DFT results

Compound	Symmetry	Case	Theory	Result	experiment
low clinoenstatite MgSiO3	-	-1.6% (010) biaxial strain	DFT (r2SCAN)	calculated smallest direct gap 5.769 eV	unstrained MgSiO3 (enstatite, Pbca): band gap 8.8 eV (300 K, normal-incidence specular reflectance)
NiAs-type CrSb	P63/mmc	started as P63/mmc	revPBE	magnetic moment 1.4 μB/atom	-
KRbH2	P4/mmm	-	PET-OMat-S (machine-learned potential)	lowest optical phonon at the zone centre (negative if imaginary) 31.41 cm⁻¹	-
Al3P2As	P3m1	-0.5% uniaxial strain along [0001]	DFT (PBEsol)	lowest optical phonon at the zone centre (negative if imaginary) 73.78 cm⁻¹; mean electronic relative permittivity 8.701	-
Li2TaNbP2Cl2	P-6m2	-	PBE+D3(BJ)	formation energy -0.7 eV/atom	-
B2 ScAl	-	-	DFT (r2SCAN)	density of states within about 0.2 eV of the Fermi level 0.378 states/eV per atom; mean Fermi velocity 5.004 10⁵ m/s	-
Co3Sn2S2	R-3m	-2% (11-20) biaxial strain	PET-OMat-S (machine-learned potential)	volume 15 Å³/atom	unstrained Co3Sn2S2 (R-3m): volume 15.54 Å³/atom (diffraction)
GaInSb2	P3m1	-	PET-OMAD-S (machine-learned potential)	shear modulus (Hill average) 21.39 GPa; Young's modulus (Hill average) 55.24 GPa; elastic constant C11 72.61 GPa; elastic constant C12 32.24 GPa; elastic constant C13 24.51 GPa; elastic constant C33 89.49 GPa	-